Q: What does HSE06 give for AlAu2Zr (P4/mmm)?
A: The V/N is 17.7 Å³ per atom.

Task: estimate the PBEsol result for WC-type SZr (P-6m2) ((10-10) in-plane biaxial strain of -2%).
Answer: V/N 16.9 Å³ per atom
Measurements on unstrained SZr (P4/nmm) find a volume of 19.88 Å³/atom (diffraction).

Task: estimate the PET-MAD-S 1.6 (machine-learned potential) result for GaY2Zn (Amm2) (remark: without LO-TO splitting).
Answer: top zone-centre optical mode 188 1/cm

Q: What does r2SCAN give for Pt3Si2Zr (P6/mmm) (remark: without LO-TO splitting)?
A: The top zone-centre optical mode is 423 1/cm.

Task: estimate the r2SCAN result for Rb2ZrCl2I4 (C2/m) (+1% biaxial strain in the (001) plane) (remark: without LO-TO splitting).
Answer: top zone-centre optical mode 308 1/cm

Q: What does r2SCAN give for Al2RhRu3Ti2 (P4/mmm)?
A: The V/N is 13.8 Å³ per atom.

Q: What does PET-MAD-S 1.6 (machine-learned potential) give for AlB3Ga2N2Sb4 (Cm)?
A: The E_f is 0.10 eV atom⁻¹.

Task: estimate the rVV10 result for HfSSe (P3m1) (-2.4% (0001) biaxial strain, out-of-plane dimension fixed) (remark: doubtful: the gap is so narrow that the bands may be crossed or inverted).
Answer: calculated energy gap 0.02 eV

Task: estimate the PBEsol result for CdMgPbSe4Zn (I-4) (+2% uniaxial deformation along [110], cell otherwise fixed).
Answer: lowest optical phonon frequency at Γ (imaginary shown as negative) 41.79 1/cm, mean high-frequency relative permittivity 7.178 and n_∞ (orientational average) 2.679

Task: estimate the r2SCAN+D3(BJ) result for Al6Cu2Pt3Rh (I4mm) ((001) in-plane biaxial strain of -2%).
Answer: density of states within about 0.4 eV of the Fermi energy 0.335 states/eV per atom, total energy per atom referenced to zero strain 5.558 meV atom⁻¹ and half-trace of the in-plane stress tensor (compression negative) -2.655 GPa

Task: estimate the HSE06 result for WMoGe4 (P4/mmm).
Answer: calculated energy gap 0.00 eV

Task: estimate the r2SCAN result for HgMgSe5Zn3 (R3m).
Answer: calculated energy gap 0.83 eV

Task: estimate the rev-vdW-DF2 result for Al2C3Cr6Ga (C2/m).
Answer: magnetic moment 0.34 μB per atom

Task: estimate the r2SCAN result for As4CdSr4Zn (Cm) (using the Ca4ZnCdAs4 cell parameters).
Answer: calculated energy gap 1.15 eV

Task: estimate the BLYP result for YAg2Al3 (P6/mmm).
Answer: calculated energy gap 0.00 eV

Q: What does r2SCAN give for HfMo3S5Te3 (P3m1)?
A: The calculated energy gap is 0.00 eV.

Q: What does HSE06 give for Ga2InN5Sc2 (I4mm)?
A: The calculated minimum direct band gap is 1.910 eV.

Task: estimate the r2SCAN+rVV10 result for V2Co3 (I4/mmm) (at 4 GPa).
Answer: magnetic moment 0.43 μB per atom

Task: estimate the SevenNet-0 (machine-learned potential) result for LiRbSe2Zn (I-4m2).
Answer: compression modulus 21 GPa

Task: estimate the optB88-vdW result for ClHNa2O (P4mm).
Answer: V/N 15.6 Å³ per atom

Task: estimate the vdW-DF result for thortveitite-type Ge2In2O7 (C2/m) ((001) in-plane biaxial strain of +1.5%).
Answer: V/N 14.4 Å³ per atom
Experiment gives unstrained Ge2In2O7 (C2/m) a volume of 12.54 Å³/atom (diffraction).

Q: What does PBEsol give for half-Heusler CoMnTe ([111] axis strained uniaxially by +1.5%)?
A: The lowest optical phonon frequency at Γ (imaginary shown as negative) is 181.7 1/cm.

Q: What does rVV10 give for MoTe4W (R3m)?
A: The E_f is -0.07 eV atom⁻¹.

Task: estimate the HSE06 result for AlB2GaP4 (Amm2).
Answer: E_f -0.29 eV atom⁻¹

Q: What does PET-MAD-S 1.6 (machine-learned potential) give for GePbSi3 (R3m)?
A: The polycrystalline shear modulus in the Voigt-Reuss-Hill approximation is 35.20 GPa, the polycrystalline Young's modulus (Hill) is 89.17 GPa, the C11 is 111.4 GPa, the C12 is 38.05 GPa, the C13 is 35.18 GPa and the C33 is 135.4 GPa.

Task: estimate the r2SCAN+D3(BJ)-ATM result for Ba4P2S (Cmce).
Answer: hole effective mass m_h* harmonically averaged over directions 0.598 mₑ and ω_max(Γ) of the simulation cell 299.2 1/cm

Q: What does SevenNet-0 (machine-learned potential) give for F2GdO2Y (C2/m)?
A: The E_f is -3.84 eV atom⁻¹.

Q: What does PBEsol give for BiLiRb2 (Cmcm) ((001) in-plane biaxial strain of +1%) (remark: without LO-TO splitting)?
A: The top zone-centre optical mode is 403 1/cm.

Q: What does PBEsol give for BaCu2O4Se2Sr3 (I4mm)?
A: The compression modulus is 72 GPa.

Q: What does r2SCAN give for CdSSeZn (Pmm2) ((001) in-plane biaxial strain of +2.4%)?
A: The V/N is 24.3 Å³ per atom.

Task: estimate the r2SCAN+D3(BJ) result for In2N4SiZn (I-42m).
Answer: V/N 12.6 Å³ per atom

Q: What does r2SCAN give for In2Al3As5 (I-4m2)?
A: The a is 4.130 Å, the lattice constant c is 29.24 Å, the mass density is 4.562 g/cm^3 and the average distance from each atom to its closest neighbor is 2.501 Å.